Simulation summary

crystal; symmetry; case; method; remark; result; measured
HfSeTe; P3m1, no. 156; -; DFT-LDA; -; "near-Fermi-level density of states (DOS, window half-width ≈ 0.2 eV) 0.238 states/eV per atom; average electron speed at the Fermi level 4.218 10⁵ m/s"; -
FeNiB2; Pmc21; (010) surface, 11.8 Å film; DFT (PBE); doubtful; near-Fermi-level density of states (DOS, window half-width ≈ 0.2 eV) 0.692 states/eV per atom; -
(100)-oriented SnCuAg₂ surface; Pmmn, no. 59; 7.1 Å film; RPBE; -; near-Fermi-level density of states (DOS, window half-width ≈ 0.2 eV) 0.333 states/eV per atom; -
MoTe₂; P2₁/m, no. 11; isolated sheet, 2 layers; PBE+D2; -; near-Fermi-level density of states (DOS, window half-width ≈ 0.2 eV) 0.308 states/eV per atom; -
ZnMnS₂; -; (110)-oriented slab, about 7 Å thick ({100} on the underlying cubic axes), with Ba for the outermost Mn; DFT-LDA; -; "near-Fermi-level density of states (DOS, window half-width ≈ 0.2 eV) 0.237 states/eV per atom; degree of spin polarisation around EF 4.96 %; maximum local spin moment 3.688 μB"; -
Hf2TiN3; C2/m; (100) surface, 6.6 Å film; DFT (r2SCAN); doubtful; near-Fermi-level density of states (DOS, window half-width ≈ 0.2 eV) 0.360 states/eV per atom; -
(100)-oriented rutile RuO₂ surface; -; 8.9 Å film; DFT (PBEsol); -; near-Fermi-level density of states (DOS, window half-width ≈ 0.2 eV) 0.551 states/eV per atom; -
ScTaC2; R-3m; (11-20) surface, 6.3 Å film; DFT (PBEsol); -; near-Fermi-level density of states (DOS, window half-width ≈ 0.2 eV) 0.205 states/eV per atom; -
HfSi; -; (100) film, about 14 Å thick; WC; -; near-Fermi-level density of states (DOS, window half-width ≈ 0.2 eV) 0.479 states/eV per atom; -
(11-20)-oriented Nb₄C₃ surface; R3m, no. 160; 6.2 Å film; DFT (PBEsol); -; near-Fermi-level density of states (DOS, window half-width ≈ 0.2 eV) 0.762 states/eV per atom; -
(110)-oriented Ta surface; Im-3m, no. 229; 13.9 Å film; DFT (PBE); -; near-Fermi-level density of states (DOS, window half-width ≈ 0.2 eV) 1.269 states/eV per atom; -
(110)-oriented TaTiSi₄ surface; F222, no. 22; 8.3 Å film; DFT (PBEsol); -; near-Fermi-level density of states (DOS, window half-width ≈ 0.2 eV) 0.574 states/eV per atom; -
rock-salt HfN; Fm-3m; (110) surface, 4.8 Å film; DFT (PBE); -; near-Fermi-level density of states (DOS, window half-width ≈ 0.2 eV) 0.674 states/eV per atom; -
(010)-oriented Ti₂TaC₃ surface; Immm, no. 71; 8.8 Å film; DFT (PBE); -; near-Fermi-level density of states (DOS, window half-width ≈ 0.2 eV) 0.231 states/eV per atom; -
CuSnO₂; P4mm, no. 99; -; LDA+U; -; "near-Fermi-level density of states (DOS, window half-width ≈ 0.2 eV) 0.477 states/eV per atom; average electron speed at the Fermi level 3.146 10⁵ m/s"; -
CdSe; -; (110)-oriented slab, about 8 Å thick, with Te for the outermost Se; DFT (PBEsol); -; near-Fermi-level density of states (DOS, window half-width ≈ 0.2 eV) 0.261 states/eV per atom; -
rutile VO2; P42/mnm; (100) surface, 9.1 Å film; DFT (PBE); -; "near-Fermi-level density of states (DOS, window half-width ≈ 0.2 eV) 0.383 states/eV per atom; degree of spin polarisation around EF 98.62 %; maximum local spin moment 1.334 μB"; -
Cu₂Sb; -; (001)-oriented slab, about 12 Å thick, with Sn for the outermost Sb; optB88-vdW; -; near-Fermi-level density of states (DOS, window half-width ≈ 0.2 eV) 0.355 states/eV per atom; -
L10 PtNi; -; -; DFT (PBE); -; "near-Fermi-level density of states (DOS, window half-width ≈ 0.2 eV) 1.477 states/eV per atom; average electron speed at the Fermi level 3.224 10⁵ m/s; degree of spin polarisation around EF -55.07 %; maximum local spin moment 0.737 μB"; Ni0.5Pt0.5 (alloy, Fm-3m): ordered moment 0.28 μB (for Ni, magnetic diffuse neutron scattering)
ScP; -; (001) film, about 11 Å thick; DFT (PBE); -; near-Fermi-level density of states (DOS, window half-width ≈ 0.2 eV) 0.134 states/eV per atom; -
(110)-oriented GaLiAu surface; F-43m, no. 216; 10.6 Å film; RPBE+D3; -; near-Fermi-level density of states (DOS, window half-width ≈ 0.2 eV) 0.440 states/eV per atom; -
(110)-oriented NiIrGeSi surface; Pmm2, no. 25; 4.5 Å film; DFT-LDA; -; near-Fermi-level density of states (DOS, window half-width ≈ 0.2 eV) 0.641 states/eV per atom; -
NiCo₂Fe₃; P-3m1, no. 164; -; r2SCAN+rVV10; -; "near-Fermi-level density of states (DOS, window half-width ≈ 0.2 eV) 1.120 states/eV per atom; degree of spin polarisation around EF -74.37 %; maximum local spin moment 3.116 μB"; -
(11-20)-oriented WHfN₂ surface; P-6m2, no. 187; 5.9 Å film; DFT (PBEsol); -; near-Fermi-level density of states (DOS, window half-width ≈ 0.2 eV) 0.669 states/eV per atom; -